Simulation summary

MACE-MPA-0+D3(BJ) (machine-learned potential) gives a neutral Ga-on-Te antisite (site 2 of 3) in monoclinic GaTe (C2/m) (36-atom cell, Ga-rich) a ΔE_f of 0.97 eV.
r2SCAN gives Mg5Zn2O7 (C2/m, #12) an a-axis lattice constant of 9.457 Å, a unit-cell parameter b of 4.221 Å and a lattice constant c of 6.672 Å.
r²SCAN+D3(BJ) predicts that NbMoS3Se (P3m1, #156) has an electronic density of states near the Fermi level (within about 0.4 eV) of 0.348 states/eV per atom.
PBE predicts that a (11-20) slab of cesium hexafluorobismuthate (CsBiF6) (R-3, #148) (8.2 Å thin film) has an average nearest-neighbour interatomic distance of 2.166 Å, a slab thickness between the outermost nuclei of 7.221 Å and a smallest interatomic separation of 2.026 Å.
r2SCAN predicts that In(Cd) (site 1 of 5) in Cd5HgS6 (Pm, #6) (1/10 substitution) has a substitution energy E_sub of 0.72 eV.
MS2 gives a neutral Cd vacancy in CdZn2O3 (P63mc) (36-atom cell) (remark: doubtful: the moment doesn't fit the electron count, so bands are partly filled on this k-mesh) a net spin magnetisation per cell of 1.75 Bohr magnetons and a max. atomic spin moment m_s of 0.374 Bohr magnetons.
PBEsol gives a (110) slab of tetrataenite (NiFe) (3.5 Å thin film) a net magnetization of 1.78 μ_B/atom.
PBEsol gives Si(Al) (site 2 of 2) in ordered Ga0.25Al0.75As (P-3m1, #164) (1/12 substitution) a substitution energy E_sub of 0.82 eV.
PBE predicts that ordered Zr0.5Ti0.5Si2 (010) (Amm2, #38) (3.6 Å thin film) has an average nearest-neighbour interatomic distance of 2.434 Å, a slab thickness between the outermost nuclei of 4.870 Å and a smallest interatomic separation of 2.331 Å.
PBEsol predicts that Zr(Ti) in TiVSi4 (C2, #5) (1/6 substitution) has an electronic density of states near the Fermi level (within about 0.4 eV) of 0.492 states/eV per atom.
HSE06 predicts that Al5GaAs6 (P31m, #157) (remark: doubtful: it includes the strain energy of another functional's geometry) has an E_mix (ref. GaAs and AlAs, both P63mc) of 1.102 meV/atom.
PBE gives rhombohedral LaAlO3 (R-3c) a V/N of 11.2 A^3/atom. As measured, it has a volume of 11.05 Å³/atom (diffraction).
vdW-DF-cx predicts that Sc2Ge2S5 (P-3m1, #164) has a V/N of 20.6 A^3/atom.
PBE gives Co2FeAl (110) (Fm-3m, #225) (4.0 Å thin film) an electronic density of states near the Fermi level (within about 0.2 eV) of 0.979 states/eV per atom, a spin polarization ratio near the Fermi energy of -45.48 % and a max. atomic spin moment m_s of 2.558 Bohr magnetons.
PBE gives In2CO (11-20) (P3m1, #156) (3.7 Å thin film) a γ_surf of 0.71 J/m2.
LDA gives a nanosheet of ordered AlSb0.5As0.5 (P4mm, #99) (3 monolayers) (remark: doubtful) a workfunction of 4.62 eV.
PBE+D3 predicts that BaSnS2 (P2_1/c, #14) has a computed electronic band gap of 1.65 eV. Measurements on it find a band gap of 2.4 eV (monoclinic).
WC gives BaPtSi3 (100) (I4mm, #107) (6.6 Å thin film) (remark: doubtful) an electronic density of states near the Fermi level (within about 0.2 eV) of 0.532 states/eV per atom.
vdW-DF predicts that tetragonal rutile vanadium dioxide (001) (4.2 Å thin film) has an electronic density of states near the Fermi level (within about 0.2 eV) of 0.310 states/eV per atom, a spin polarization ratio near the Fermi energy of 97.45 % and a max. atomic spin moment m_s of 0.885 Bohr magnetons.
HSE06@PBE predicts that ordered Ge0.5Si0.5O2 (P2_1, #4) has a computed electronic band gap of 6.10 eV.
PBE gives ordered Hf0.6Zr0.4N (100) (C2/m, #12) (18.6 Å thin film) an electronic density of states near the Fermi level (within about 0.2 eV) of 0.330 states/eV per atom.
PET-OMAD-S (machine-learned potential) predicts that GaAlSbAs (Pm) has an E_f of -0.22 eV atom⁻¹.
AM05 predicts that Tl2TiF6 (P-3m1) has an E_f of -2.69 eV atom⁻¹.
PBE gives ordered Sc0.5Al0.5N (11-20) (P3m1, #156) (10.0 Å thin film) an electron affinity χ of 2.09 eV.
WC predicts that ordered Si0.5Ge0.5C (P31m, #157) (remark: doubtful: it includes the strain energy of another functional's geometry) has an E_mix (ref. GeC and SiC, both P-6m2) of -7.260 meV/atom.
HSEsol gives AlIn5PAs5 (Pm, #6) a computed electronic band gap of 0.70 eV.
r2SCAN gives niobium phosphide (NbP) (I4_1md, #109) a V/N of 16.0 A^3/atom.
optB86b-vdW gives a (100) film of WMoSi4 (about 8 Å thick ({001} on the underlying tetragonal axes)) an electronic density of states near the Fermi level (within about 0.2 eV) of 0.544 states/eV per atom.
PBE+D3(BJ) gives a nanosheet of ordered Mg0.5Zn0.5Br2 (C2/m, #12) (3 monolayers) an electron affinity χ of 3.67 eV.
LDA gives Sn(Ga) (site 5 of 6) in Ga6PAs3Sb2 (Pmm2, #25) (x_Sn = 16.7%) a computed E_gap (HOMO-LUMO) of 0.000 eV.
PBEsol gives a (10-10) slab of iron monoantimonide (FeSb) (P6_3/mmc, #194) (13.7 Å thin film) an electronic density of states near the Fermi level (within about 0.2 eV) of 1.139 states/eV per atom, a spin polarization ratio near the Fermi energy of -52.49 % and a max. atomic spin moment m_s of 1.780 Bohr magnetons.
HSE06@PBE gives Pb2Si3C5 (100) (C2, #5) (15.0 Å thin film) an ionization potential of 4.39 eV.